DFT results

GGA-PBE run on Sr2ZrTiO6 (space group P4/mmm), at 5 GPa finished: volume = 13 Å³/atom
GGA-PBEsol run on orthorhombic PbBaO3 finished: volume = 16 Å³/atom; vs expt.: volume 15.44 Å³/atom (diffraction)
PET-OMAD-S (machine-learned potential) run on GaB4As5 (space group Imm2, orthorhombic), at 0.5 GPa finished: volume = 15 Å³/atom
GGA-PBEsol run on AlGa2As2Sb (space group P3m1, trigonal), uniaxial [11-20] strain of +1.5% finished: volume = 25 Å³/atom
revPBE run on ScAuO2 (space group P6_3/mmc, hexagonal), biaxial ε_∥ = -1.5%, (0001) plane finished: volume = 14 Å³/atom
GGA-PBE run on ordered Hf0.5Zr0.5O2 (space group P-4m2, tetragonal) finished: volume = 11 Å³/atom
GGA-PBE run on SnTiSr2O6 (space group I4/m, tetragonal), uniaxial [110] strain of +2% finished: volume = 13 Å³/atom
revTPSS run on HFeO2 (space group P-1, triclinic) finished: volume = 9 Å³/atom; vs expt.: HFeO2 (Cmc21): volume 9.31 Å³/atom (diffraction)
GGA-PBE run on Ti2Sr2O3Se3 (space group Cmmm, orthorhombic) finished: volume = 19 Å³/atom
r²SCAN run on Zn2Hg2PbS5 (space group Imm2, orthorhombic) finished: volume = 24 Å³/atom
GFN1-xTB (tight binding) run on ordered InP0.625As0.375 (space group Pm, monoclinic), uniaxial [100] strain of +2.4% finished: volume = 27 Å³/atom
GFN1-xTB (tight binding) run on CoNiSi4 (space group R-3m), -1.6% biaxial strain in the (0001) plane finished: volume = 14 Å³/atom
GGA-PBE run on Li (space group Im-3m, cubic) finished: volume = 20 Å³/atom; vs expt.: volume 21.05 Å³/atom (20 K, diffraction)
PET-OMat-S (machine-learned potential) run on SnNi2Sc2Te (space group R3m, rhombohedral) finished: volume = 19 Å³/atom
PET-OMat-S (machine-learned potential) run on TiZnCu2S4 (space group I-4, tetragonal) finished: volume = 19 Å³/atom
PET-OMat-S (machine-learned potential) run on NiPt3Ti4Si8 (space group Pm, monoclinic), uniaxial [001] strain of -2% finished: volume = 15 Å³/atom
LDA run on Zn2CdO3 (space group I-4m2, tetragonal), biaxial ε_∥ = +0.75%, (001) plane finished: volume = 13 Å³/atom
LDA run on ordered Ga0.5Al0.5Sb (space group R3m, rhombohedral) finished: volume = 28 Å³/atom
PBE+D3(BJ) run on Al2GaSb3 (space group I-4m2, tetragonal) finished: volume = 29 Å³/atom
rigid-ion Morse (force field) run on ZrSrO3 (space group P4mm, tetragonal) (remark: doubtful) finished: volume = 14 Å³/atom; vs expt.: ZrSrO3 (Pnma): volume 13.79 Å³/atom (diffraction)
GGA-PBEsol run on Al2FeLa3O9 (space group Cmmm, orthorhombic) finished: volume = 11 Å³/atom
rev-vdW-DF2 run on ordered PtSe0.5Te1.5 (space group C2/m, monoclinic) finished: volume = 25 Å³/atom
r²SCAN+D3(BJ) run on AsI3 (space group R-3, rhombohedral), at 0.5 GPa finished: volume = 36 Å³/atom; vs expt.: AsI3 (R-3) at ambient pressure: volume 40.19 Å³/atom (diffraction)
PET-OMat-S (machine-learned potential) run on Be3Na2S4 (space group P-6m2, hexagonal), biaxial ε_∥ = +1.2%, (0001) plane finished: volume = 21 Å³/atom